Simulation summary

InGaAlAs3 [Cm] / DFT-PBEsol / volumetric mass density 4.947 g cm⁻³ / mean nearest-neighbour distance 2.478 angstrom / cell length a 13.60 angstrom / length of lattice vector b 4.099 angstrom / c lattice constant 5.808 angstrom / conventional unit cell angle β 115.2 deg
Au4In [P-6m2] / DFT-PBEsol (remark: without LO-TO splitting) / maximum zone-center phonon frequency (no LO-TO splitting) 156 cm^-1
rocksalt MgS [Fm-3m] / DFT-PBEsol / hole conductivity effective mass (directional harmonic mean) 0.485 m_e
CoNi2Si6 [P-3m1], +0.75% biaxial strain in the (0001) plane / DFT-PBE / cell length a 3.849 angstrom / c lattice constant 9.300 angstrom / volumetric mass density 4.799 g cm⁻³ / mean nearest-neighbour distance 2.322 angstrom / shortest bond length from Co to its first coordination sphere 2.285 angstrom / maximum distance from Co to its first-shell neighbors 2.336 angstrom
Li3N [P6/mmm], -0.5% uniaxial strain along [0001] / DFT-PBEsol / volume 10.8 Å^3/atom; vs observed: unstrained Li3N (P6/mmm): volume = 11.36 Å³/atom (diffraction)
WMoSe3Te [P3m1] / PBE+D3(BJ) / volume 20.7 Å^3/atom
PtMoTe4 [P-6m2], -2% biaxial strain in the (0001) plane / rev-vdW-DF2 / volume 25.1 Å^3/atom
Na2MgGeO4 [C2/m], -1.5% biaxial strain in the (001) plane / DFT-PBEsol / strain energy 4.099 meV/atom / mean in-plane stress (negative in compression) -4.166 GPa
HfZr3Se8 [P-4m2] / SevenNet-0 (machine-learned potential) / volume 23.8 Å^3/atom
Ga6Al2TeSe7 [P3m1], +0.5% biaxial strain in the (10-10) plane / r²SCAN+D3(BJ) / volume 25.5 Å^3/atom
SnSi3 [P-4m2], on the lattice of GeSi3 / PET-OMat-S (machine-learned potential) / softest optical mode frequency at q = 0 (negative if unstable) 59.98 cm^-1
SnSi3C2Ge2 [Pmm2], +0.75% uniaxial strain along [010] / PET-OMAD-S (machine-learned potential) (remark: doubtful: it relaxed to a cell whose proportions differ from the given one's by over 8%) / volume 16.4 Å^3/atom
Al2AsSb [Ima2] / SevenNet-0 (machine-learned potential) / volume 26.6 Å^3/atom
CuBiTe2 [P-4m2] / PBE+D3(BJ) / theoretical band-gap energy 0.00 eV
double perovskite Sr2GaTaO6 [Fm-3m] / AM05 / volume 12.3 Å^3/atom; vs observed: Sr2GaTaO6 (I4/m): volume = 12.27 Å³/atom (298 K, diffraction)
TiTaCo6 [P4/mmm], +3.6% uniaxial strain along [100] / SCAN / density of electronic states g(E) within roughly 0.2 eV on either side of the Fermi level 0.718 states/eV per atom